At the MACE-MPA-0 (machine-learned potential) level, Co₂HfSiGe (P4/mmm) (2:2 superlattice) shows a K0 of 181 GPa. At the MACE-MPA-0 (machine-learned potential) level, VFe₂Ni₂ (C2/m) (remark: not the ground state) shows a K0 of 167 GPa. At the MACE-MPA-0 (machine-learned potential) level, MnPdAl₂ (P4/mmm) (remark: doubtful: it relaxed to a cell whose proportions differ from the given one's by over 8%) shows a Voigt–Reuss–Hill shear modulus of 54.36 GPa, an E_Hill of 140.4 GPa, a c11 of 200.3 GPa, a c12 of 104.6 GPa, a c13 of 102.8 GPa and a c33 of 100.4 GPa. At the PBEsol level, HfFeZn₂Ag₂ (Imm2) (1:1 superlattice) shows an average distance between Ag and its 6 nearest neighbours of 2.572 Å. According to MACE-MPA-0 (machine-learned potential), MgIrRuCoC (Pmmm) (3:3 superlattice) has a volume per atom of 12 Å³/atom. According to PBEsol, BeCu2SiSe2S2 (Amm2) (1 + 1 superlattice) has a volume per atom of 18 Å³/atom. At the rev-vdW-DF2 level, Pb₂CdS₃ (Immm) (remark: doubtful: it includes the strain energy of another functional's geometry) shows a formation energy of -0.6 eV per atom. According to PET-MAD-S 1.6 (machine-learned potential), BaAuGa (Pnma) has a formation energy of -0.7 eV per atom. At the PBEsol level, cubic potassium cadmium trifluoride shows a calculated band gap of 2.9 eV. At the r2SCAN level, Hf₃GeN (Cmcm) shows a volume per atom of 16 Å³/atom. At the GW (G0W0 from HSE06) level, PNCl₂ (phosphonitrile chloride) (Cmc2₁) shows a calculated band gap of 7.9 eV. At the HSE06 level, TiNbAl2 (P4/mmm) (2 + 2 superlattice) shows a calculated band gap of 0.0 eV. According to PBEsol, SrFeCoP₂ (I4̄m2) has a density of states within about 0.4 eV of the Fermi energy of 0.504 states/eV per atom, a Voigt–Reuss–Hill shear modulus of 65.58 GPa, an E_Hill of 162.2 GPa, a c11 of 241.1 GPa, a c12 of 73.05 GPa and a c13 of 62.17 GPa. At the PET-OMat-S (machine-learned potential) level, CrN (chromium(III) nitride) (Pnma) shows a volume per atom of 8 Å³/atom. When CrN (Fm-3m) is measured, the volume is 8.92 Å³/atom (diffraction). According to WC, AuB₂ (P6/mmm) has a volume per atom of 11 Å³/atom. Measurements on it find a volume of 10.02 Å³/atom (diffraction). At the MS-PBEl level, SrCaMo₂O₈ (P1̄) (2:2 superlattice) shows a hole eff. mass (directional harmonic avg.) of 2.451 m_e. At the SCAN+rVV10 level, GdNiGe (P6₃/mmc) (remark: doubtful: it includes the strain energy of another functional's geometry) shows a formation energy of -0.8 eV per atom. At the rigid-ion Morse (force field) level, periclase (magnesium monoxide) shows a Voigt–Reuss–Hill shear modulus of 101.0 GPa, an E_Hill of 252.5 GPa, a c11 of 295.4 GPa, a c12 of 105.1 GPa, a c44 of 105.1 GPa and a Voigt-Reuss-Hill Poisson ratio ν_VRH of 0.250. As measured, it has a shear modulus of 130.8 GPa, a Young's modulus of 305 GPa (ceramic), a C11 of 291 GPa (single crystal), a C12 of 95.36 GPa (single crystal, 298 K), a C44 of 155.8 GPa (cubic, single crystal, 298 K) and a Poisson's ratio of 0.18 (cubic). According to HSEsol, Cr3Si-type trimolybdenum silicide has a volume per atom of 14 Å³/atom. When it is measured, the volume is 14.64 Å³/atom (diffraction). At the PBEsol level, Mn4FeCoGe2 (P-4m2) (1 + 1 superlattice) (remark: doubtful) shows a magnetic moment per atom of 0.6 μ_B/atom. According to PBEsol+SOC, YErPd₂As₂P₂ (P4mm) (1:1 superlattice) has a magnetic moment per atom of 0.3 μ_B/atom. At the HSE06+D3 level, a free-standing 2D crystal of VSe₂H (parallel bilayer, Se-on-Se stacking) shows a calculated band gap of 2.0 eV. At the LDA level, Ru₃AsP (P3m1) (3:3 superlattice) shows a density of states within about 0.4 eV of the Fermi energy of 0.644 states/eV per atom. According to WC, α-manganese monoselenide (Fm3̄m) (remark: not the ground state) has a density of states within about 0.4 eV of the Fermi energy of 0.650 states/eV per atom, a DOS spin polarization near EF of -29.67 % and a highest spin magnetic moment among all atomic sites of 3.878 Bohr magnetons. According to PBEsol, Sr₄AgAuO₄F₂ (C2/m) has a Voigt–Reuss–Hill shear modulus of 13.51 GPa, an E_Hill of 37.63 GPa, a highest phonon frequency at q = 0 for the cell used in the calculation of 596.0 cm-1, a Voigt-Reuss-Hill Poisson ratio ν_VRH of 0.393, a vL (polycrystal) of 3.708 km s⁻¹ and a polycrystalline shear wave velocity of 1.559 km s⁻¹. At the LDA level, Ba2Au3Al4As (P-4m2) shows a density of states within about 0.4 eV of the Fermi energy of 0.519 states/eV per atom. According to PBEsol, Na₂SrCaSb₂ (P4̄m2) (1:1 superlattice) (remark: doubtful) has a conduction-band effective mass of 0.62 m_e. At the LAK level, ZrAuGa (P63/mmc) shows a volume per atom of 19 Å³/atom. At the r2SCAN level, TaNbCo6 (P4/mmm) (1 + 1 superlattice) shows a volume per atom of 12 Å³/atom. At the PBEsol level, V2RuPt (Pmmm) (3 + 3 superlattice) shows a volume per atom of 14 Å³/atom. At the r2SCAN+SOC level, HfZrAl (Amm2) (1:1 superlattice) (remark: doubtful: it includes the strain energy of another functional's geometry) shows a formation energy of -0.3 eV per atom. According to HSE12s, a sheet of Sb2S2Te (two layers, parallel, S over S) has an E_vac − E_CBM of 4.7 eV.